First-principles data

LaTe2 (space group No. 12), +0.75% uniaxial deformation along [100]; RS-DDH; calculated direct band gap 1.369 eV
CsLiZnF6 (space group P312), +3% shear strain between [11-20] and [1-100]; PBEsol+U; electronic density of states near the Fermi level (within about 0.2 eV) 1.855 states/eV per atom
TaLi3O4 (space group No. 12), -1% equibiaxial strain in (001); MACE-MPA-0 (machine-learned potential); average volume per atom 9.6 Å^3/atom [experimental value: unstrained TaLi3O4 (C2/c): volume 9.43 Å³/atom (293 K, diffraction)]
Mg3MoP4 (space group Pmn21), +1% uniaxial strain along [100]; DFT-LDA; calculated direct band gap 0.917 eV
Al5InAs3P3 (space group No. 156), -1% equibiaxial strain in (0001); DD-r2SCANH; calculated energy gap 1.41 eV
beta-GaSe (space group No. 194), P63/mmc before relaxation; rev-vdW-DF2; calculated energy gap 0.71 eV [experimental value: band gap 1.98 eV (295 K, optical absorption)]
BiO2 (space group No. 15); HSE06 hybrid DFT; average volume per atom 14.5 Å^3/atom [experimental value: volume 13.98 Å³/atom (diffraction)]
PdNiIr4La4 (space group No. 12); HSE03; average volume per atom 21.3 Å^3/atom
Rb2CaThO4 (space group P2/m); optB86b-vdW; average volume per atom 18.3 Å^3/atom
Ca4GeSe5 (space group No. 79); DFT-LDA; heat of formation -1.71 eV per atom
In4NPAs2 (space group No. 156); HSE06 hybrid DFT; average volume per atom 24.3 Å^3/atom
CdAg2GeS2TeSe (space group No. 1); HSE06 hybrid DFT; average volume per atom 26.1 Å^3/atom
NiRuMo2 (space group No. 123); r2SCAN meta-GGA; lowest q = 0 optical phonon frequency ν_opt (minus sign if imaginary) 143.6 cm^-1
SnH4 (space group No. 15), under 1 GPa; DD-RSH-CAM; calculated energy gap 7.17 eV
AgBC4N4 (space group P-43m), +2.25% uniaxial strain along [111], other dimensions held; DFT (PBEsol); static k value 3.0
ZrZnO3 (space group No. 62); r2SCAN meta-GGA; average volume per atom 11.5 Å^3/atom
Ti8Zn3Pt (space group C2/m); DFT (PBEsol); compression modulus 136 GPa
La2NiZn (space group Amm2), -1.5% biaxial strain in the (001) plane; DFT (PBEsol); lowest q = 0 optical phonon frequency ν_opt (minus sign if imaginary) 50.64 cm^-1
GeSiC2 (space group No. 187), under 4.5 GPa; rev-vdW-DF2 (remark: without LO-TO splitting); highest-frequency Γ mode without LO–TO splitting 940 cm^-1
In2Cu2SO3 (space group No. 8); optPBE-vdW; average volume per atom 15.5 Å^3/atom
NiBa2SeO6 (space group No. 225); DFT (PBEsol) (remark: not the ground state); average volume per atom 12.3 Å^3/atom
Ti3TaN (space group Pm-3m), on the lattice of Hf3TaN; DFT-LDA; calculated energy gap 0.00 eV
ZnNiBa4 (space group No. 123); DFT (PBEsol); average volume per atom 36.9 Å^3/atom
Y2ZrZn (space group P4mm); DFT-LDA; heat of formation -0.11 eV per atom